FeNiF6 (space group R-3) / mBEEF / magnetic moment: 0.75 Bohr magnetons per atom
TiCoPtAl (space group F-43m) / PBEsol / magnetic moment: 0.39 Bohr magnetons per atom
CrSi (space group Pm-3m) / OFR2 / magnetic moment: 0.90 Bohr magnetons per atom
Mn4Pt2Pd2CoNi3 (space group I4mm), in the unit cell of Mn4Fe2Pd2CoNi3 / PBEsol / magnetic moment: 1.43 Bohr magnetons per atom
YCr4C4 (space group I4/m) / r2SCAN (remark: doubtful) / magnetic moment: 0.42 Bohr magnetons per atom
Co5Cu (space group P2/m), -1.5% (010) biaxial strain / PBEsol / magnetic moment: 1.31 Bohr magnetons per atom
Sr2CoZnO2Te2 (space group P3m1) / mBEEF / magnetic moment: 0.37 Bohr magnetons per atom
VPtS3Se (space group P3m1), FM ordering / LDA / magnetic moment: 0.15 Bohr magnetons per atom
NiCr2TiSe6 (space group R3) / PBEsol / magnetic moment: 0.42 Bohr magnetons per atom
Sr3NiSb2O9 (space group P-3m1) / r2SCAN-L / magnetic moment: 0.13 Bohr magnetons per atom
Co4Al3Ge (space group Pmmm), -1% uniaxial strain along [001] / LDA / magnetic moment: 0.00 Bohr magnetons per atom
FeBr3 (space group R-3), under 2 GPa pressure / mBEEF / magnetic moment: 0.00 Bohr magnetons per atom
FeTlO3 (space group R-3) / LDA / magnetic moment: 0.00 Bohr magnetons per atom
SrPdFeAs2 (space group F222), uniaxial strain ∥ [001]: +2.4%, transverse dimensions constant / LDA / magnetic moment: 0.00 Bohr magnetons per atom
Fe3Co4Si (space group P4/mmm) / PBEsol / magnetic moment: 1.70 Bohr magnetons per atom
KErO2 (space group R-3m), +1.6% uniaxial strain along [0001], other dimensions held / r2SCAN / magnetic moment: 0.75 Bohr magnetons per atom
Tl2NiCl5 (space group I4mm) / HSE06 / magnetic moment: 0.12 Bohr magnetons per atom
Pb2FeSbO6 (space group Fm-3m) / MS1 (remark: not the ground state; doubtful: the cell isn't fully relaxed) / magnetic moment: 0.50 Bohr magnetons per atom
Ca2FeN2 (space group C2/m) / LDA (remark: not the ground state) / magnetic moment: 0.37 Bohr magnetons per atom
NbMn2Te6 (space group C2/m) / rVV10 / magnetic moment: 0.46 Bohr magnetons per atom
UNCl (space group P4/nmm), +3% uniaxial strain along [001], other dimensions held / PBEsol / magnetic moment: 0.67 Bohr magnetons per atom
WTi2O6 (space group P-31m) / PBEsol+SOC / magnetic moment: 0.17 Bohr magnetons per atom
Co2Fe3Sn3 (space group Pmmm) / r2SCAN / magnetic moment: 1.06 Bohr magnetons per atom
hexagonal Mn3Sn (space group P6_3/mmc) / HSE03 / magnetic moment: 3.16 Bohr magnetons per atom
MnPtZn2 (space group I4/mmm), at 3 GPa / r2SCAN / magnetic moment: 0.96 Bohr magnetons per atom
UBiTe (space group P4/nmm), +1% (001) biaxial strain / HSE06 / magnetic moment: 0.94 Bohr magnetons per atom; vs experiment: unstrained UBiTe (P4/nmm): saturation moment per atom 0.7333 μB (single crystal, along c, 2 K, VSM magnetisation against field)
CrBiTe2 (space group R-3m) / r2SCAN+rVV10 / magnetic moment: 0.00 Bohr magnetons per atom
TiCoGe (space group P-62m), under 10 GPa pressure / optB88-vdW / magnetic moment: 0.00 Bohr magnetons per atom
Co2AuCu2In (space group P3m1), under 16 GPa pressure / r2SCAN-L / magnetic moment: 0.34 Bohr magnetons per atom
CoAl (space group P2_13), in the unit cell of PtAl / HSE06 / magnetic moment: 0.78 Bohr magnetons per atom
Ti2CoMg (space group F-43m), in the unit cell of Mn2CoMg / WC / magnetic moment: 0.28 Bohr magnetons per atom
CoNi2Zn (space group P4/mmm) / MS1 / magnetic moment: 0.71 Bohr magnetons per atom